First-principles data

HSE06@PBE gives TlI in Cmcm a calculated smallest direct gap of 2.628 eV. Experimentally, it has a band gap of 2.79 eV.
r2SCAN+rVV10 gives BaMg$_{2}$Sb$_{2}$ in P$\bar{3}$m1 a calculated smallest direct gap of 1.925 eV.
GGA-PBEsol predicts that δ-HAlO$_{2}$ in Pmn2$_{1}$ has a calculated smallest direct gap of 6.030 eV.
GGA-PBEsol gives AlB$_{2}$P$_{2}$As in I$\bar{4}$m2 (+0.5% axial strain in the [001] direction) a calculated smallest direct gap of 0.582 eV.
HSE06@PBE predicts that cubic BN ((111) plane strained biaxially by +1%) has a calculated smallest direct gap of 10.40 eV. As measured, BN (hexagonal (h-BN), P63/mmc) has a smallest direct gap of 6.45 eV (film, doped, 300 K, photocurrent excitation spectroscopy).
PBE0@PBE predicts that rock-salt SrTe in Fm$\bar{3}$m ((110) plane strained biaxially by -1.2%) has a calculated smallest direct gap of 3.842 eV. Measurements on unstrained SrTe (Fm-3m) find a smallest direct gap of 3.6 eV (optical spectroscopy).
DFT-LDA gives zinc-blende ZnSe in F$\bar{4}$3m ((110) plane strained biaxially by +3%) a calculated smallest direct gap of 0.973 eV. In experiments on unstrained ZnSe (zincblende, F-43m), the band gap is 2.7 eV (298 K).
GGA-PBEsol predicts that AlBN$_{2}$ in P3m1 has a calculated smallest direct gap of 4.990 eV.
HSE06@PBE gives Sr$_{2}$NBr in R$\bar{3}$m a calculated smallest direct gap of 3.056 eV.
HSE06@PBE predicts that wurtzite ZnTe in P63mc (at 4.5 GPa) has a calculated smallest direct gap of 2.499 eV. When ZnTe (P63mc) is measured, the band gap is 2.3 eV (nanostructure, micro-photoluminescence of single nanowires at room temperature).
HSE predicts that zinc-blende Si$_{0.5}$Ge$_{0.5}$ ((001) plane strained biaxially by -1%) has a calculated smallest direct gap of 2.733 eV.
PBE0 predicts that AlSb in F$\bar{4}$3m (under biaxial strain of +1.5% in the (001) plane, other dimensions fixed) has a calculated smallest direct gap of 2.741 eV. Experiment gives unstrained AlSb (F-43m) a smallest direct gap of 2.22 eV.
HSE06@PBE predicts that antifluorite Li$_{2}$Se in Fm$\bar{3}$m has a calculated smallest direct gap of 4.418 eV.
GW (G₀W₀@LDA) gives CaS in Fm$\bar{3}$m (in the SrS lattice) a calculated smallest direct gap of 4.668 eV. When unstrained CaS (Fm-3m) is measured, the smallest direct gap is 5.3 eV.
GLLB-SC predicts that Cs2TeI6 in Fm-3m (at 2 GPa) has a calculated smallest direct gap of 2.325 eV.
GGA-PBEsol gives HfPdPb in F-43m (on the lattice of HfPdSn) a calculated smallest direct gap of 1.280 eV.